Calculated properties

Within MACE-MPA-0 (machine-learned potential), Rb$_2$Y$_2$S$_3$O (Pm, monoclinic) (remark: without LO-TO splitting) is found to have a highest Γ-point phonon frequency of 364 cm⁻¹. NaLiNb$_2$S$_6$ (R3, rhombohedral) was studied in GGA-PBE (remark: doubtful), where its ⟨ε$_∞$⟩ equals 12.76 and its n$_{avg}$ (long-wavelength limit, mean over directions) equals 3.573. SnSi$_2$ (I4/mmm, tetragonal) was studied in MS2, where its electronic DOS in a window of about ±0.2 eV centered on the Fermi energy equals 0.449 states/eV per atom. Within rSCAN, W$_3$Mo$_5$N$_8$ (P-3m1, trigonal) (at 12 GPa) is found to have a calculated bandgap of 0.00 eV. Experiment gives InSb (F-43m) a volume of 34.12 Å³/atom (diffraction). Within GGA-PBEsol, zinc blende indium antimonide is found to have a cell volume per atom of 34.5 Å3/atom. As measured, AgInSe2 (I-42d) has a band gap of 1.22 eV (chalcopyrite, 300 K, optical absorption). Within LAK, chalcopyrite silver indium selenide is found to have a calculated bandgap of 0.71 eV. Within GGA-PBEsol, GaAlN$_2$ (Cm, monoclinic) (uniaxially strained by +1% along [010], zero transverse strain) is found to have a hole eff. mass (directional harmonic avg.) of 0.597 mₑ, a ΔE vs. the undeformed cell of 1.152 meV atom⁻¹ and a uniaxial stress (tension positive) of 3.556 GPa. Ni2AuSn (Fm-3m) was studied in GGA-PBE, where its lattice parameter along the a axis equals 6.205 angstrom, its theoretical density equals 12.04 g/cm^3 and its average nearest-neighbor distance equals 2.687 angstrom. In experiments on GeO2 (rutile, P42/mnm), the band gap is 4.6 eV. Within GGA-PBEsol, germanium dioxide (P1, triclinic) is found to have a calculated bandgap of 3.62 eV. CaZn$_4$Cu (Cmmm, orthorhombic) was studied in GGA-PBEsol, where its cell volume per atom equals 16.3 Å3/atom. Ge$_5$Si$_3$ (P3m1, trigonal) (+1.5% biaxial strain parallel to (0001)) was studied in r²SCAN (remark: without LO-TO splitting), where its highest Γ-point phonon frequency equals 405 cm⁻¹. CsInSeTe (Pmm2, orthorhombic) (at the lattice parameters of CsBiSeTe) was studied in GGA-PBE, where its average nearest-neighbor distance equals 3.034 angstrom and its average of the 4 shortest interatomic distances from the In site equals 2.859 angstrom. BaCr2Bi2O (P4/mmm) was studied in GGA-PBE, where its electronic DOS in a window of about ±0.2 eV centered on the Fermi energy equals 0.683 states/eV per atom, its electron spin polarization in an energy window around E$_F$ equals 78.81 % and its largest local magnetic moment (spin contribution) equals 3.011 μ_B. Within GGA-PBE, W2IrAg (Pmm2) (at 6 GPa) is found to have a lattice parameter along the a axis of 2.764 angstrom, a unit cell dimension b of 4.504 angstrom, a c-axis length of 4.927 angstrom, a theoretical density of 18.07 g/cm^3, an average nearest-neighbor distance of 2.762 angstrom and a shortest Ir–neighbor distance in the first coordination shell of 2.764 angstrom. Within MACE-MPA-0 (machine-learned potential), SnGeSi$_2$S$_8$ (P3, trigonal) (remark: without LO-TO splitting) is found to have a highest Γ-point phonon frequency of 441 cm⁻¹. Within LAK, Au$_4$VO$_4$ (I-42m, tetragonal) ([001] axis strained uniaxially by +3%) is found to have an electronic DOS in a window of about ±0.2 eV centered on the Fermi energy of 0.310 states/eV per atom.